Computed values

According to HSE, an Au-for-Al substitution (4-fold site) in sillimanite (Al₂SiO₅) (1 out of 8) has a cell length a of 7.533 Å, a b-axis lattice constant of 5.792 Å, a c of 7.728 Å, an average distance from the impurity site to the 4 nearest atoms of 2.036 Å and a lattice volume change on a per-atom basis of 1.444 %.
At the GGA-PBEsol level, AlN [Fm-3m] shows an average volume per atom of 8.3 Å3/atom. Measurements on AlN (P63mc) find a volume of 10.43 Å³/atom (diffraction).